{"compound": "ordered Hf0.5Zr0.5O2", "space_group": "#88", "system": "(110) slab, film thickness 5.4 Å", "method": "DFT-PBEsol", "surface energy [J/m²]": 1.8}
{"compound": "In2NP", "space_group": "P3m1", "system": "(11-20) surface, 5.7 Å film", "method": "DFT-PBEsol", "theoretical smallest direct gap [eV]": 0.711}
{"compound": "L12 LaPd3", "space_group": "#221", "system": "(111) slab, film thickness 9.6 Å", "method": "DFT-PBE", "remark": "doubtful: it includes the strain energy of another functional's geometry", "surface energy [J/m²]": 1.0}
{"compound": "MgSnP2", "space_group": "I-42d", "system": "neutral P vacancy, 32-atom cell", "method": "DFT-PBE", "mean outward shift of the defect site's first shell of neighbours [Å]": 0.028, "largest shift of a host atom [Å]": 0.356}
{"compound": "ordered Hg0.5Zn0.5S", "space_group": "#156", "system": "(11-20) slab, film thickness 8.0 Å", "method": "HSE06@PBE", "theoretical smallest direct gap [eV]": 2.383}
{"compound": "NbMoSe4", "space_group": "Pmma", "system": "sheet, 4 layers", "method": "PBE+D3(BJ)", "remark": "doubtful: the cell may not be fully relaxed", "height between the outermost atoms [Å]": 22.24, "mean spacing of the layers [Å]": 6.274}
{"compound": "GeIBr", "system": "sheet", "method": "DFT-r2SCAN", "remark": "doubtful: it includes the strain energy of another functional's geometry", "energy of mixing from GeI2 and GeBr2 as such sheets [meV/atom]": 4.266}
{"compound": "YMnAl", "system": "(100) film, about 10 Å thick (on the ordered crystal's own axes), with Ga for the outermost Al", "method": "DFT-r2SCAN", "remark": "doubtful", "work function [eV]": 3.6}
{"compound": "SnO2", "system": "(001) film, about 8 Å thick", "method": "DFT-r2SCAN", "electron affinity [eV]": 5.7}
{"compound": "Ta5NbC6", "space_group": "#12", "method": "DFT-PBEsol", "density of states within about 0.4 eV of the Fermi level [states/eV per atom]": 0.313}
{"compound": "Cu3Au-type TiPt3", "system": "(111) slab, film thickness 13.5 Å", "method": "r2SCAN+SOC", "remark": "doubtful: it includes the strain energy of another functional's geometry", "surface energy [J/m²]": 1.9}
{"compound": "AgCoAl", "space_group": "#107", "system": "(110) slab, film thickness 8.2 Å", "method": "DFT-PBE", "work function [eV]": 4.4}
{"compound": "CdHg2Te3", "system": "(010) film, about 14 Å thick ({110} on the underlying cubic axes), with S for the outermost Te", "method": "DFT-PBEsol", "electron affinity [eV]": 5.1}
{"compound": "rock-salt SnAs", "system": "(001) slab, film thickness 14.3 Å", "method": "DFT-PBEsol", "remark": "doubtful", "density of states within about 0.2 eV of the Fermi level [states/eV per atom]": 0.409}
{"compound": "HfZrTaSe6", "space_group": "#8", "method": "PBE+D3(BJ)", "density of states within about 0.2 eV of the Fermi level [states/eV per atom]": 0.320}
{"compound": "Al", "system": "(111) surface slab, t ≈ 12 Å, outermost Al atoms replaced with Ti", "method": "DFT-r2SCAN", "magnetic moment [μB per atom]": 0.5}
{"compound": "BVCGe", "space_group": "R3m", "system": "sheet, 1 layer", "method": "PBE+D3(BJ)", "formation energy [eV per atom]": 0.2}
{"compound": "Mo2GaC MAX phase", "system": "neutral C vacancy (VC), cell size N_atoms = 32", "method": "DFT (LDA)", "density of states within about 0.4 eV of the Fermi level [states/eV per atom]": 0.535}
{"compound": "Nb2W2Se7Te", "space_group": "Cm", "method": "PBE+D3(BJ)", "formation energy [eV per atom]": -0.6}
{"compound": "CoFe", "space_group": "R-3m", "method": "DFT (LDA)", "magnetic moment [μB per atom]": 2.3, "experiment": "Fe0.5Co0.5 (Pm-3m): saturation moment per atom = 2.42 μB (magnetization)"}
{"compound": "chalcopyrite-type ZnSnSb2", "system": "(110) slab, film thickness 8.9 Å", "method": "r2SCAN+rVV10", "remark": "doubtful: it includes the strain energy of another functional's geometry", "surface energy [J/m²]": 0.7}
{"compound": "anatase TiO2", "space_group": "#141", "system": "Ga replacing Ti (GaTi), 1/10 substitution", "method": "PET-OMat-S (machine-learned potential)", "substitution energy [eV]": 5.1}
{"compound": "6H-SiC", "system": "neutral interstitial O atom (O_{i}), cell size N_atoms = 48", "method": "HSE06@PBE", "theoretical widest gap near the Fermi level [eV]": 2.485, "theoretical gap between filled and empty levels [eV]": 2.485, "experiment": "undoped SiC (α (mainly 6H), P63mc): band gap = 2.86 eV (298 K)"}
{"compound": "Bi2Sb2Se3Te3", "space_group": "Cm", "method": "PBE+D3", "electron effective mass [electron masses]": 0.14}